DFT results

Si3CGe2 (I-4m2), (100) surface, 7.2 Å film by DFT-PBEsol → computed band gap 0.00 eV
(11-20) trigonal ordered Ga0.5Al0.5N surface (P3m1), 4.7 Å thick film by RPBE → valence band maximum below the vacuum level 5.32 eV
wurtzite CdS (P63mc), (11-20) surface, 6.3 Å film by HSE06@PBE → valence band maximum below the vacuum level 6.76 eV [measured: CdS (P63mc): ionisation energy = 7.21 eV]
rhombohedral Ni3SO6 (R3) by PBE+U (remark: not the ground state) → largest local magnetic moment (spin contribution) 1.720 μB
cubic Zr3SnC4 (P-43m) by DFT-PBEsol → incompressibility 144 GPa
rhombohedral antimony(III) telluride (R-3m), ultrathin sheet, 1-layer slab by r2SCAN+rVV10 → electron affinity χ 4.10 eV
ReNCl4 (I4), Mo substituting for Re, 1 in 4 by r2SCAN+rVV10 → net spin magnetisation per cell 1 μB, largest local magnetic moment (spin contribution) 0.210 μB
CaCN2 (R-3m), neutral C vacancy, 52-atom cell by PBE0 → computed ε(lowest unoccupied) − ε(highest occupied) 3.549 eV, net spin magnetisation per cell 2 μB, largest local magnetic moment (spin contribution) 0.354 μB
TaMnGe4 (C2/m), (100) surface, 16.3 Å film by DFT (LDA) → specific surface energy 1.28 J m-2
monoclinic LiPSe2 (Cc) by PW91 → computed band gap 0.82 eV
zinc-blende gallium antimonide by DFT-PBE → polycrystalline longitudinal sound velocity 3.859 km s⁻¹, polycrystalline transverse sound velocity 2.216 km s⁻¹, Debye temperature from elastic constants 234.9 K [measured: longitudinal speed of sound = 4.26 km/s (298 K), transverse speed of sound = 2.52 km/s, Debye temperature = 266 K (zincblende, 300 K)]
scheelite strontium tungstate by DFT-PBEsol → length of lattice vector a 5.406 Å, c lattice constant 11.84 Å, ρ 6.437 g cm⁻³, average nearest-neighbor distance 1.914 Å, minimum distance between any two atoms 1.786 Å [measured: a = 5.419, c = 11.955 Å (scheelite, 303 K, X-ray powder diffraction), density = 6.354 g/cm³ (scheelite)]
orthorhombic Hf3ZrCN3 (Pmm2), B(i)× defect, 32-site supercell by DFT-PBEsol → maximum host-atom displacement 1.485 Å
orthorhombic platinum silicide by DFT-PBE → electronic DOS g(E_F) 0.218 states/eV per atom
(1 1 0) body-centered cubic molybdenum surface, 17.9 Å thick film by DFT-r2SCAN (remark: doubtful: it includes the strain energy of another functional's geometry) → specific surface energy 3.06 J m-2 [measured: Mo (bcc, Im-3m): mean surface energy = 2.2 J/m²]
EuO (Fm-3m), (110) surface, 7.0 Å film by DFT-r2SCAN → largest local magnetic moment (spin contribution) 6.609 μB
trigonal Ge3Si2C (P3m1), Al(Ge) defect (site 2 of 3), x_Al = 16.7% by DFT (LDA) → average DOS within approximately ±0.4 eV of the Fermi level 0.162 states/eV per atom
cubic barium chloride (Fm-3m) by WC → computed maximum bandgap in the neighbourhood of the Fermi energy 5.722 eV, computed ε(lowest unoccupied) − ε(highest occupied) 5.722 eV
monoclinic ordered LuTa0.5Nb0.5O4 (P2) by TPSS → hole conductivity effective mass (directional harmonic mean) 1.713 mₑ
Nb, (110) film, about 12 Å thick, with Ni for the outermost Nb by DFT-r2SCAN → average DOS within approximately ±0.2 eV of the Fermi level 1.180 states/eV per atom
trigonal ordered SnTe0.25S0.75Se (P3m1), ultrathin sheet, 2 monolayers by revPBE+D3(BJ) (remark: doubtful) → electron affinity χ 5.18 eV
cubic platinum (Fm-3m) by DFT-PBEsol → cell volume per atom 15.0 Å^3/atom [measured: volume = 15.08 Å³/atom (diffraction)]
rhombohedral GST124 (R3m), ultrathin sheet, 1-layer slab by LDA (VWN) → computed band gap 0.33 eV
tetragonal ordered ZrSn0.5Ge0.5O4 (I-42m) by DFT-PBE (remark: doubtful: it includes the strain energy of another functional's geometry) → energy relative to the composition-weighted average of Zr3GeO8 and Sn3GeO8 in their I-42m forms 18.86 meV per atom
1T-HfS2 (P-3m1), sheet, 3 layers by rev-vdW-DF2 → computed E_g^dir 1.967 eV
rhombohedral Cu3TaSeS3 (R3m) by DFT-PBE → electron band mass 1.24 mₑ
(1 0 0) tetragonal ordered SrHf0.5Ti0.5O3 surface (I4/m), 8.4 Å thick film by DFT-PBEsol → specific surface energy 1.22 J m-2
cubic BaSnO3 (Pm-3m), Cl substituting for O, 1 in 24 by DFT-PBE → substitutional energy 2.28 eV
hexagonal MoSTe (P63mc), ultrathin sheet, 1-layer slab by DFT (LDA) (remark: doubtful: it includes the strain energy of another functional's geometry) → E_form -0.59 eV per atom
MoW2O9 (Cmmm) by DFT-HSE06 (remark: doubtful: it includes the strain energy of another functional's geometry) → energy relative to the composition-weighted average of WO3 and MoO3 in their P6/mmm forms 0.860 meV per atom
triclinic dipotassium tungstate (P-1), Nb(W) defect, sublattice concentration 1/4 by DFT-r2SCAN → length of lattice vector a 6.206 Å, b 6.818 Å, c lattice constant 7.569 Å, mean distance between the dopant and its 4 nearest neighbours 1.861 Å, volume change per atom 0.854 %
2H-silicon carbide, B(C) defect, sublattice concentration 1/18 by PET-OMat-S (machine-learned potential) → substitutional energy 1.90 eV